| Crystal | Symmetry | Case | Theory | Remark | Result | measured |
|---|---|---|---|---|---|---|
| Sc2In3AlN6 | P3m1, #156 | +1.2% equibiaxial strain in (0001) | DD-r2SCANH | - | computed smallest valence-to-conduction band gap at the same k-point 2.635 eV | - |
| C3H9ClSi | P21/m, #11 | shear strain of +3.6% between the [001] and [010] directions | r2SCAN+D3(BJ) | - | computed smallest valence-to-conduction band gap at the same k-point 6.471 eV | - |
| CaLa2ZrO6 | R3, #146 | using the CaY2ZrO6 cell parameters | HSE | - | computed smallest valence-to-conduction band gap at the same k-point 6.312 eV | - |
| In8Al2P8BiSb | Pm, #6 | +1% equibiaxial strain in (010) | HSE12s | - | computed smallest valence-to-conduction band gap at the same k-point 0.404 eV | - |
| β-InSe | - | pressurized to 0.5 GPa | B1WC | - | computed smallest valence-to-conduction band gap at the same k-point 1.223 eV | InSe (P63/mmc) at ambient pressure: band gap 1.34 eV (single crystal, 17 K, optical absorption edge) |
| ordered Si0.5Ge0.5C | P3m1, #156 | pressurized to 2 GPa | r2SCAN0 | - | computed smallest valence-to-conduction band gap at the same k-point 5.310 eV | - |
| C14H8N2 | P21, #4 | - | DFT-LDA | doubtful: this method may have relaxed the cell to another structure than the given one | computed smallest valence-to-conduction band gap at the same k-point 2.638 eV | - |
| RbBrF2 | R-3m | - | HSE | - | computed smallest valence-to-conduction band gap at the same k-point 4.550 eV | - |
| PdS6Br2 | P-1, #2 | uniaxial strain ∥ [001]: +1% | HSE | doubtful: the pseudopotential, basis or grid may have caused an error | computed smallest valence-to-conduction band gap at the same k-point 1.968 eV | - |
| ordered Cd0.2Zn0.8S0.2Se0.8 | I-4m2, #119 | - | GAM | - | computed smallest valence-to-conduction band gap at the same k-point 1.078 eV | - |
| C10H8N2O2Te | P-1, #2 | - | DD-RSH-CAM | - | computed smallest valence-to-conduction band gap at the same k-point 4.020 eV | - |
| Au2SiSe3 | Cmc21, #36 | - | HSE | doubtful: it relaxed to a cell whose proportions differ from the given one's by over 8% | computed smallest valence-to-conduction band gap at the same k-point 2.678 eV; median of the energy distribution of optical transitions 6.099 eV | - |